According to MACE-MPA-0 (machine-learned potential), TaScLa2 (Pmm2, no. 25) has a formation energy of 0.42 eV per atom.

According to PBEsol, In4YN5 (C2/m, no. 12) has a formation energy of -0.24 eV per atom.

At the PET-OMat-S (machine-learned potential) level, cesium manganese triiodide (CsMnI3) (P63/mmc, no. 194) shows a formation energy of -1.05 eV per atom.

At the MACE-MPA-0 (machine-learned potential) level, SnGe2SiO8 (C2, no. 5) shows a formation energy of -2.01 eV per atom.

At the PBE level, MnRuSe4 (Cmmm, no. 65) shows a formation energy of -0.19 eV per atom.

At the SevenNet-0 (machine-learned potential) level, VCuCsN2 (P-4m2, no. 115) shows a formation energy of -0.20 eV per atom.

According to r2SCAN, Al3B5As8 (Pmm2, no. 25) (remark: doubtful: it includes the strain energy of another functional's geometry) has a formation energy of 0.32 eV per atom.

According to LDA, ordered Ta0.4Nb0.6P (C2/m, no. 12) (remark: doubtful: it includes the strain energy of another functional's geometry) has a formation energy of -0.65 eV per atom.

According to SevenNet-0 (machine-learned potential), antiperovskite AlSc3C has a formation energy of -0.66 eV per atom.

According to SevenNet-l3i5 (machine-learned potential), Na6CO (P-6m2, no. 187) has a formation energy of 0.10 eV per atom.

At the LDA level, ordered W0.5Mo0.5O3 (P4212, no. 90) shows a formation energy of -2.34 eV per atom.

According to SevenNet-l3i5 (machine-learned potential), SnZr2Ba3O9 (P-3m1, no. 164) has a formation energy of -2.90 eV per atom.

At the SevenNet-l3i5 (machine-learned potential) level, ordered Ga0.75Al0.25As (P3m1, no. 156) shows a formation energy of -0.38 eV per atom.

At the PBEsol level, W2CaPbS6 (P4/mmm, no. 123) shows a formation energy of -0.51 eV per atom.

According to optB86b-vdW, WTaB4 (P-6m2, no. 187) (remark: doubtful: it includes the strain energy of another functional's geometry) has a formation energy of -0.50 eV per atom.

According to r2SCAN, Ta4WHf2C7 (Cm) has a formation energy of -0.76 eV per atom.

According to LDA+SOC, Hg4MgSeTe4 (R3m) (remark: doubtful: it includes the strain energy of another functional's geometry) has a formation energy of -0.28 eV per atom.

At the SevenNet-0+D3(BJ) (machine-learned potential) level, ordered Hf0.75Zr0.25Se2 (P-42m, no. 111) shows a formation energy of -1.20 eV per atom.

According to PET-OMat-S (machine-learned potential), CoRu (Cmme) has a formation energy of 0.39 eV per atom.

At the PBE level, Sn3Sr2BaO9 (P4/mmm, no. 123) shows a formation energy of -2.04 eV per atom.

According to PET-OMat-S (machine-learned potential), BaNa2NBr (P4/mmm, no. 123) has a formation energy of -0.70 eV per atom.

At the PBEsol level, PtSnS2Se2 (Imm2, no. 44) (remark: doubtful: it includes the strain energy of another functional's geometry) shows a formation energy of -0.39 eV per atom.

According to LAK, Sr3HfTi2O9 (P4/mmm) (remark: doubtful: it includes the strain energy of another functional's geometry) has a formation energy of -3.58 eV per atom.

According to PBE, copper gallium ditelluride (CuGaTe2) (P4/mmm, no. 123) has a formation energy of -0.07 eV per atom. As measured, CuGaTe2 (I-42d) has a formation enthalpy of -168.2 kJ/mol.

At the r2SCAN+D3(BJ) level, defect stannite zinc indium selenide (I-42m, no. 121) (remark: doubtful: it includes the strain energy of another functional's geometry) shows a formation energy of -0.73 eV per atom.

According to SevenNet-0 (machine-learned potential), Mg4SSeTe2 (Pm) has a formation energy of -1.08 eV per atom.

At the PBEsol level, potassium hexachlorotantalate(IV) (K2TaCl6) (Fm-3m, no. 225) (remark: doubtful: it includes the strain energy of another functional's geometry) shows a formation energy of -1.65 eV per atom. As measured, it has a formation enthalpy of -1684 kJ/mol (powder, 298.15 K, National Bureau of Standards evaluation of thermochemical measurements).

At the PBE level, ordered Sn0.5Ge0.125Si0.375 (R3m, no. 160) (remark: doubtful: it includes the strain energy of another functional's geometry) shows a formation energy of 0.21 eV per atom.

At the PET-OMAD-S (machine-learned potential) level, In3NPAs (Imm2, no. 44) shows a formation energy of 0.00 eV per atom.

According to PBE, Ga2Co6NbHfTa2 (P3m1, no. 156) has a formation energy of -0.30 eV per atom.

According to PET-OMAD-S (machine-learned potential), SnCdLi (P63/mmc, no. 194) has a formation energy of -0.22 eV per atom.

According to PBE, GaPd4Co (Pnma, no. 62) has a formation energy of -0.20 eV per atom.